First-principles data

compound; space group; case; lab value; theory; computed bandgap [eV]
RaBa2Lu2UO9; P63/mmc, #194; -; -; DFT-r2SCAN; 1.81
Cs2UPoO6; Fm-3m, #225; -; -; DFT-HSE06; 2.99
RbNa2Cd3As3; P63/mcm, #193; -; -; DFT-HSE06; 0.36
ZnHfN2; P3m1; start: r²SCAN; -; GW (G0W0@r2SCAN); 3.39
thallium hexafluorogermanate; P-3m1, #164; -; -; PBE0; 6.97
Ga3Al3O6N2; R-3m, #166; -; -; DFT-r2SCAN; 3.21
half-Heusler LiMgP; F-43m; -; band gap 2.3 eV (cubic MgAgAs type (C1b, half-Heusler), powder, 300 K, UV-Vis diffuse reflectance); an optimally tuned hybrid; 2.56
LiEuSb; P63/mmc, #194; -; -; DFT-r2SCAN; 0.00
CsLa3O4F2; P-3m1, #164; -; -; DFT-HSE06; 4.40
FLiBe; Cmcm, #63; -; -; DFT-HSE06; 10.34
Tl2TeS3; Pnma; -; smallest direct gap 1.61 eV (UV/Vis/NIR absorption); DD-r2SCANH with spin-orbit coupling; 1.76
KScV3O5; Pm, #6; -; -; DFT-HSE06; 2.34
Na2CeF6; P321; -; -; DFT-HSE06; 4.45
Cs2Ca3Ge8; C2/m, #12; -; -; DFT-HSE06; 1.32
Fe4Cl13; P-1, #2; -; -; r2SCAN+rVV10; 0.87
monoclinic lithium carbonate; -; -; optical gap 7.5 eV (roughly, between 7.1 and 7.6 eV by the onset's assumed shape, at 295 K, by reflection electron energy loss spectroscopy); PBE0; 8.06
TlLuZr3S8; P-3m1; -; -; DFT-HSE06; 1.98
NaCoS2; R-3m, #166; -; -; DFT-HSE06; 2.04
calcium titanium silicate; C2/c, #15; -; -; DFT-HSE06; 4.69
zirconium trichloride; P21/m, #11; -; -; r2SCAN+D4; 0.76
Ac2ThO4I2; I4/mmm, #139; -; -; r2SCAN+rVV10; 4.35
Ca2CuZn2As3; P63/mmc, #194; -; -; DD-r2SCANH with spin-orbit coupling; 0.69
Ti2CO2 MXene; -; -; -; DFT-HSE06; 0.80
KLa2I5; I4/mcm; -; -; HSE06+D3; 0.77